Computed values

LiAg3 (P63/mmc), +2% biaxial strain in the (0001) plane by DFT (PBEsol) -> volume 16.4 Å³/atom
Ag3Pt (Pm-3m, cubic), +1.5% biaxial strain in the (001) plane by EAM (force field) -> volume 16.1 Å³/atom
Li2Zn3Te4 (P-43m) by PET-MAD-S 1.6 (machine-learned potential) -> volume 26.6 Å³/atom
barium yttrium niobate (Fm-3m, cubic) by PET-MAD-S 1.6+D3(BJ) (machine-learned potential) -> volume 15.0 Å³/atom; vs measured: volume = 14.99 Å³/atom (diffraction)
SnWO5 (Pm), at 20 GPa by PET-OMat-S (machine-learned potential) -> volume 12.2 Å³/atom
Ti2Ni2GeSi (P21/m), -1% biaxial strain in the (010) plane by PET-OMat-S (machine-learned potential) -> volume 13.5 Å³/atom
Ge3Si5 (Pmm2, orthorhombic), +1% biaxial strain in the (001) plane by DFT (r2SCAN) -> volume 21.3 Å³/atom
Cs2AuBiI6 (P4/mmm) by DFT (r2SCAN) -> volume 45.1 Å³/atom
Lu2HgS4 (Fd-3m) by DFT (PBEsol) -> volume 23.6 Å³/atom
Ga4PAs3 (Amm2) by DFT (PBE) -> volume 23.0 Å³/atom
Cs3RbClI3 (R-3m), +2% biaxial strain in the (10-10) plane by DFT (PBEsol) -> volume 43.4 Å³/atom
HfWTi2O8 (Pm, monoclinic), -4.5% uniaxial strain along [100] by DFT (PBEsol) -> volume 11.0 Å³/atom
MgScYO4 (Aem2, orthorhombic), at 3 GPa by SevenNet-0 (machine-learned potential) -> volume 12.0 Å³/atom
VTiCN (R3m, rhombohedral), -2% uniaxial strain along [1-100] by PET-OMat-S (machine-learned potential) -> volume 9.3 Å³/atom
CdMnSe2 (Cm), -0.8% biaxial strain in the (010) plane by DFT (PBEsol) -> volume 25.7 Å³/atom
Ga2Al2GeO8 (C2/m, monoclinic), at 3 GPa by DFT (PBEsol) -> volume 10.1 Å³/atom